First-principles data

alpha-CsSnI3 (space group Pm-3m) was studied in HSEsol, where its calculated band gap equals 0.82 eV.
A 2D slab of rhombohedral TiFeI6 (space group R3, #146) (thickness of 2 layers) was studied in r²SCAN+rVV10, where its ionization energy equals 5.54 eV.
monoclinic AlAgCu2 (space group P2/m, #10) was studied in DFT (PBE), where its density of states within about 0.4 eV of the Fermi level equals 0.296 states/eV per atom.
A (010)-oriented surface of monoclinic YSc2N3 (space group C2/m, #12) (4.9 Å slab) was studied in DFT (PBE), where its mean distance to the nearest neighbour equals 2.211 Å, its distance between the film's outermost nuclei equals 3.305 Å and its shortest distance between two atoms equals 2.170 Å.
Within rev-vdW-DF2, a 2D slab of tetragonal Fe2PBr (space group P4mm, #99) (thickness of 2 layers) is found to have a cleavage energy of 0.53 J/m2.
Within PBE+D3(BJ), a neutral Se vacancy defect (site 3 of 4) in trigonal WMo3S4Se4 (space group P3m1, #156) (36 atoms per supercell, pure elements as reference) is found to have a formation energy of 2.88 eV.
A 2D slab of monoclinic WMoS2Se2 (space group Cm, #8) (thickness of 2 layers) was studied in r²SCAN+D3(BJ) (remark: doubtful), where its electron affinity equals 3.70 eV.
Te replacing Sb in tetragonal Al2PSb (space group P-4m2, #115) (1 out of 8) was studied in DFT (PBEsol) (remark: doubtful: it includes the strain energy of another functional's geometry), where its substitution energy equals 0.06 eV.
Within DFT (LDA), a (100)-oriented surface of orthorhombic SnGe3 (space group Pmn21, #31) (H-terminated 6.3 Å slab) is found to have an ionization energy of 5.06 eV.
Within DFT (r2SCAN), a (0001)-oriented surface of ilmenite-type CoTiO3 (9.3 Å slab) is found to have an electron affinity of 3.46 eV.
orthorhombic SrCaZnN2 (space group Cmcm, #63) was studied in optB88-vdW, where its formation energy equals -0.86 eV/atom.
AlB2-type ScB2 (space group P6/mmm, #191) was studied in DFT (r2SCAN), where its lattice constant a equals 3.146 Å, its lattice constant c equals 3.535 Å, its density equals 3.649 g/cm³, its mean distance to the nearest neighbour equals 2.056 Å and its mean distance from Sc to its 12 nearest neighbours equals 2.534 Å. In the lab, it shows a = 3.146, c = 3.518 Å (hexagonal) and a density of 3.67 g/cm³ (hexagonal).
A (11-20) film of MgZnO2 (about 8 Å thick ({110} on the underlying cubic axes), with Ni for the outermost Mg) was studied in DFT (PBE), where its net magnetic moment equals 0.20 μB/atom.
A (11-20)-oriented surface of hexagonal TaP (space group P-6m2, #187) (13.1 Å slab) was studied in SCAN, where its calculated band gap equals 0.00 eV. In the lab, bulk TaP (I41md) shows a band gap of 0 eV (metallic, no gap).
The (110) surface of BeCo (space group Pm-3m) (9.2 Å film) was studied in DFT (PBE), where its mean distance to the nearest neighbour equals 2.230 Å, its distance between the film's outermost nuclei equals 7.316 Å and its shortest distance between two atoms equals 2.218 Å.
A 2D slab of tetragonal WS3 (space group P4/ncc, #130) (1-layer) was studied in PET-OMAD-S+D3(BJ) (machine-learned potential), where its formation energy equals -0.20 eV/atom.